Crystal	Symmetry	System	Functional	Remark	Result	lab value
NiAs-type SnCu	P63/mmc	+2% equibiaxial strain in (0001)	rev-vdW-DF2	-	lowest optical phonon at the zone centre (negative if imaginary) 100.5 cm⁻¹	-
InNi2Si2	I4/mmm	-	HISS	-	density of states within about 0.2 eV of the Fermi level 0.317 states/eV per atom	-
CaAg5	F-43m	-	SCAN	doubtful: it includes the strain energy of another functional's geometry	energy of formation -0.17 eV/atom	-
Cs2SI2Cl2Br2	Fmmm	-	r²SCAN	-	hole mass (harmonic mean over directions) 0.341 m_e; highest zone-centre vibration of the computed cell 264.6 cm⁻¹	-
Cd2Mg2SeTe3	P3m1	+3% shear strain between [1-100] and [11-20]	HSE	-	calculated band gap 1.95 eV	-
SrTeF6	C2/m	-	HSE	-	calculated band gap 5.68 eV	-
NiCuIn4	P4/mmm	at 3 GPa	r²SCAN	-	change in volume -3.279 %	-
RaMgSbH	P3m1	-	PET-MAD-S 1.6 (machine-learned potential)	-	elastic constant C44 19.02 GPa; Poisson's ratio (Hill average) 0.277; longitudinal speed of sound in a polycrystal 3.252 km/s; transverse speed of sound in a polycrystal 1.806 km/s; elastic Debye temperature 197.3 K	-
Zr2CS MAX phase	P63/mmc	-	r²SCAN	-	density of states within about 0.2 eV of the Fermi level 0.212 states/eV per atom	-
SrCaLi2Sn2	P-3m1	-	PET-OMAD-S (machine-learned potential)	-	energy of formation -0.56 eV/atom	-
rhombohedral BN	-	under an applied pressure of 1.5 GPa	r2SCAN+rVV10	doubtful: two programs disagree under rev-vdW-DF2	lattice thermal conductivity along the c axis at 300 K 14.73 W/(m K)	BN (hexagonal, P63/mmc) at ambient pressure: thermal conductivity 1.7 W/(m K) (polycrystal, along c, 298 K, pyrolytic BN, textured)
Sr2AuAl	R3m	-	r²SCAN	-	calculated band gap 0.00 eV	-
YTe2	P4/nmm	-	GGA-PBEsol	doubtful	density of states within about 0.4 eV of the Fermi level 0.186 states/eV per atom	-
SrSi2-type BaSi2	-	under uniaxial strain of +1% in the [001] direction	GGA-PBEsol	without LO-TO splitting	top optical phonon 368 cm-1	BaSi2 (orthorhombic, Pnma): highest zone-centre phonon 486 cm⁻¹ (film, Raman microscopy)
SrGaSb	P3m1	-	BEEF-vdW	-	hole mass (harmonic mean over directions) 0.258 m_e; shear modulus (Hill average) 16.22 GPa; Young's modulus (Hill average) 41.69 GPa; elastic constant C11 57.31 GPa; elastic constant C12 20.35 GPa	-
VFeCoIn	F-43m	-	GGA-PBEsol	not the ground state; without LO-TO splitting	top optical phonon 247 cm-1	-